Relaxed structures from a DFT study of interstitial Ar in AlSb (F-43m)

They can include metastable forms and reference structures, such as a clean host or a free molecule. Learned potentials proposed many of the starting structures, and made any amorphous part.

A periodic cell (Al27ArSb27), relaxed in r2SCAN+rVV10:
55
Lattice="9.2372 0 -9.2372 0 9.2372 -9.2372 9.2372 9.2372 0" pbc="T T T"
Al 9.23 9.237 -18.464
Sb 13.836 13.872 -16.996
Sb 10.766 10.784 -16.923
Sb 16.923 16.941 -16.922
Al 9.246 6.171 -15.387
Al 12.299 9.231 -15.384
Sb 10.765 7.708 -13.841
Sb 13.839 10.723 -13.838
Sb 7.685 10.794 -13.843
Sb 10.685 13.87 -13.847
Ar 13.837 13.881 -13.839
Sb 16.997 13.869 -13.838
Sb 13.847 17.035 -13.842
Al 9.242 3.08 -12.297
Al 12.305 6.168 -12.303
Al 9.225 9.249 -12.317
Al 15.386 9.231 -12.298
Al 6.207 6.238 -12.239
Al 12.241 12.276 -12.234
Sb 10.766 4.629 -10.766
Sb 13.842 7.709 -10.765
Sb 4.608 10.794 -10.764
Sb 16.926 10.782 -10.765
Sb 7.685 13.868 -10.763
Sb 10.772 16.94 -10.77
Sb 7.726 7.75 -10.722
Sb 10.727 10.753 -10.726
Sb 13.853 13.867 -10.681
Al 6.16 3.075 -9.205
Al 12.297 3.081 -9.24
Al 9.226 6.15 -9.223
Al 3.064 6.172 -9.203
Al 15.388 6.172 -9.244
Al 6.132 9.249 -9.222
Al 12.319 9.25 -9.223
Al 9.225 12.338 -9.222
Sb 7.684 4.628 -7.681
Sb 4.607 7.71 -7.681
Sb 10.723 7.752 -7.725
Sb 7.721 10.754 -7.72
Sb 13.846 10.792 -7.681
Sb 10.766 13.868 -7.684
Al 6.158 0.032 -6.154
Al 9.21 3.078 -6.154
Al 12.241 6.242 -6.204
Al 6.205 12.27 -6.206
Al 3.069 3.091 -6.145
Al 6.147 6.169 -6.144
Al 9.224 9.25 -6.131
Sb 4.608 4.631 -4.606
Sb 7.683 7.711 -4.606
Sb 10.767 10.793 -4.606
Al 3.061 0.034 -3.059
Al 6.147 3.091 -3.066
Al 9.203 6.174 -3.06

A periodic cell (Al64ArSb64), relaxed in r2SCAN+rVV10:
129
Lattice="-12.3163 0 12.3163 0 12.3163 12.3163 -12.3163 12.3163 0" pbc="T T T"
Al -6.145 6.146 0.026
Al -9.244 9.245 0.028
Al -6.154 3.075 3.078
Al -9.235 6.155 3.08
Al -3.076 6.154 3.077
Al -12.315 9.237 3.079
Al -6.159 9.234 3.08
Al -9.238 12.314 3.081
Al -12.311 15.395 3.084
Sb -4.613 4.612 4.617
Sb -7.696 7.691 4.621
Sb -10.774 10.771 4.622
Sb -13.854 13.851 4.616
Al -6.144 0.029 6.146
Al -0.028 6.147 6.146
Al -9.235 3.08 6.16
Al -6.152 6.153 6.156
Al -15.367 9.244 6.151
Al -9.237 9.23 6.16
Al -3.08 9.235 6.16
Al -12.315 12.315 6.158
Al -6.16 12.311 6.16
Al -15.391 15.39 6.158
Al -9.243 15.366 6.154
Sb -7.695 4.62 7.697
Sb -10.778 7.69 7.698
Sb -4.62 7.695 7.699
Sb -13.847 10.783 7.699
Sb -7.701 10.771 7.7
Sb -10.783 13.847 7.7
Sb -16.927 13.862 7.699
Sb -13.864 16.928 7.697
Al -9.246 0.029 9.246
Al -6.158 3.079 9.237
Al -15.369 6.147 9.247
Al -9.24 6.151 9.239
Al -3.081 6.156 9.238
Al -12.317 9.232 9.236
Al -6.16 9.233 9.239
Al -0.028 9.245 9.244
Al -15.379 12.332 9.234
Al -9.241 12.312 9.24
Al -3.082 12.314 9.239
Al -12.33 15.382 9.232
Al -6.155 15.366 9.242
Al -18.404 9.314 9.31
Al -9.311 18.408 9.311
Sb -10.778 4.61 10.778
Sb -13.849 7.695 10.784
Sb -7.702 7.693 10.776
Sb -16.882 10.829 10.83
Sb -10.778 10.77 10.775
Sb -4.623 10.774 10.778
Sb -7.701 13.847 10.783
Sb -20.013 13.863 10.784
Sb -13.855 13.859 10.785
Sb -16.938 16.936 10.775
Sb -10.828 16.885 10.83
Sb -13.865 20.014 10.782
Al -12.317 6.153 12.317
Al -6.159 6.157 12.315
Al -15.38 9.231 12.333
Al -9.239 9.236 12.317
Al -3.078 9.239 12.317
Al -18.478 12.333 12.334
Al -12.315 12.313 12.314
Al -6.159 12.317 12.317
Al -21.555 15.39 12.32
Al -15.399 15.4 12.316
Al -9.23 15.383 12.331
Al -3.082 15.394 12.312
Al -12.332 18.482 12.333
Sb -10.785 7.696 13.849
Sb -7.7 10.784 13.848
Sb -20.016 16.929 13.848
Sb -16.93 20.015 13.846
Sb -13.854 4.61 13.855
Sb -16.928 7.695 13.863
Sb -20.012 10.782 13.864
Sb -13.858 10.786 13.858
Sb -23.095 13.851 13.857
Sb -16.93 13.86 13.861
Sb -10.786 13.859 13.854
Sb -4.614 13.851 13.855
Sb -13.859 16.931 13.859
Sb -7.693 16.927 13.864
Sb -10.781 20.013 13.865
Sb -13.852 23.093 13.855
Al -9.248 6.148 15.369
Al -12.333 9.232 15.38
Al -6.152 9.245 15.367
Al -15.401 12.314 15.401
Al -9.233 12.333 15.379
Al -18.484 15.383 15.384
Al -12.316 15.399 15.399
Al -15.384 18.484 15.383
Al -15.397 24.625 15.398
Sb -20.019 20.016 16.849
Sb -13.863 7.697 16.928
Sb -16.939 10.771 16.939
Sb -10.83 10.83 16.882
Sb -20.014 13.845 16.931
Sb -13.861 13.86 16.929
Sb -7.697 13.862 16.928
Sb -23.086 16.934 16.941
Sb -16.887 16.887 16.886
Sb -10.772 16.934 16.936
Sb -13.846 20.014 16.929
Sb -16.936 23.086 16.936
Al -9.31 9.314 18.404
Al -18.405 18.408 18.404
Al -12.333 12.333 18.479
Al -15.385 15.383 18.483
Al -12.315 18.469 18.472
Sb -13.864 10.783 20.014
Sb -16.931 13.845 20.014
Sb -10.783 13.864 20.012
Sb -20.016 16.855 20.015
Sb -13.848 16.927 20.015
Sb -23.181 20.014 20.01
Ar -20.018 20.023 20.016
Sb -16.85 20.015 20.017
Sb -20.012 23.186 20.012
Al -12.32 15.391 21.555
Sb -13.856 13.85 23.095
Sb -16.94 16.931 23.085
Sb -23.088 23.089 23.088
Sb -20.01 20.014 23.181
Al -24.627 24.627 24.627

A periodic cell (Al27ArSb27), relaxed in HSE06:
55
Lattice="9.2372 0 -9.2372 0 9.2372 -9.2372 9.2372 9.2372 0" pbc="T T T"
Al 9.23 9.237 -18.464
Sb 13.836 13.872 -16.996
Sb 10.766 10.784 -16.923
Sb 16.923 16.941 -16.922
Al 9.246 6.171 -15.387
Al 12.299 9.231 -15.384
Sb 10.765 7.708 -13.841
Sb 13.839 10.723 -13.838
Sb 7.685 10.794 -13.843
Sb 10.685 13.87 -13.847
Ar 13.837 13.881 -13.839
Sb 16.997 13.869 -13.838
Sb 13.847 17.035 -13.842
Al 9.242 3.08 -12.297
Al 12.305 6.168 -12.303
Al 9.225 9.249 -12.317
Al 15.386 9.231 -12.298
Al 6.207 6.238 -12.239
Al 12.241 12.276 -12.234
Sb 10.766 4.629 -10.766
Sb 13.842 7.709 -10.765
Sb 4.608 10.794 -10.764
Sb 16.926 10.782 -10.765
Sb 7.685 13.868 -10.763
Sb 10.772 16.94 -10.77
Sb 7.726 7.75 -10.722
Sb 10.727 10.753 -10.726
Sb 13.853 13.867 -10.681
Al 6.16 3.075 -9.205
Al 12.297 3.081 -9.24
Al 9.226 6.15 -9.223
Al 3.064 6.172 -9.203
Al 15.388 6.172 -9.244
Al 6.132 9.249 -9.222
Al 12.319 9.25 -9.223
Al 9.225 12.338 -9.222
Sb 7.684 4.628 -7.681
Sb 4.607 7.71 -7.681
Sb 10.723 7.752 -7.725
Sb 7.721 10.754 -7.72
Sb 13.846 10.792 -7.681
Sb 10.766 13.868 -7.684
Al 6.158 0.032 -6.154
Al 9.21 3.078 -6.154
Al 12.241 6.242 -6.204
Al 6.205 12.27 -6.206
Al 3.069 3.091 -6.145
Al 6.147 6.169 -6.144
Al 9.224 9.25 -6.131
Sb 4.608 4.631 -4.606
Sb 7.683 7.711 -4.606
Sb 10.767 10.793 -4.606
Al 3.061 0.034 -3.059
Al 6.147 3.091 -3.066
Al 9.203 6.174 -3.06

A periodic cell (Al27ArSb27), relaxed in DD-RSH-CAM:
55
Lattice="9.2372 0 -9.2372 0 9.2372 -9.2372 9.2372 9.2372 0" pbc="T T T"
Al 9.23 9.237 -18.464
Sb 13.836 13.872 -16.996
Sb 10.766 10.784 -16.923
Sb 16.923 16.941 -16.922
Al 9.246 6.171 -15.387
Al 12.299 9.231 -15.384
Sb 10.765 7.708 -13.841
Sb 13.839 10.723 -13.838
Sb 7.685 10.794 -13.843
Sb 10.685 13.87 -13.847
Ar 13.837 13.881 -13.839
Sb 16.997 13.869 -13.838
Sb 13.847 17.035 -13.842
Al 9.242 3.08 -12.297
Al 12.305 6.168 -12.303
Al 9.225 9.249 -12.317
Al 15.386 9.231 -12.298
Al 6.207 6.238 -12.239
Al 12.241 12.276 -12.234
Sb 10.766 4.629 -10.766
Sb 13.842 7.709 -10.765
Sb 4.608 10.794 -10.764
Sb 16.926 10.782 -10.765
Sb 7.685 13.868 -10.763
Sb 10.772 16.94 -10.77
Sb 7.726 7.75 -10.722
Sb 10.727 10.753 -10.726
Sb 13.853 13.867 -10.681
Al 6.16 3.075 -9.205
Al 12.297 3.081 -9.24
Al 9.226 6.15 -9.223
Al 3.064 6.172 -9.203
Al 15.388 6.172 -9.244
Al 6.132 9.249 -9.222
Al 12.319 9.25 -9.223
Al 9.225 12.338 -9.222
Sb 7.684 4.628 -7.681
Sb 4.607 7.71 -7.681
Sb 10.723 7.752 -7.725
Sb 7.721 10.754 -7.72
Sb 13.846 10.792 -7.681
Sb 10.766 13.868 -7.684
Al 6.158 0.032 -6.154
Al 9.21 3.078 -6.154
Al 12.241 6.242 -6.204
Al 6.205 12.27 -6.206
Al 3.069 3.091 -6.145
Al 6.147 6.169 -6.144
Al 9.224 9.25 -6.131
Sb 4.608 4.631 -4.606
Sb 7.683 7.711 -4.606
Sb 10.767 10.793 -4.606
Al 3.061 0.034 -3.059
Al 6.147 3.091 -3.066
Al 9.203 6.174 -3.06
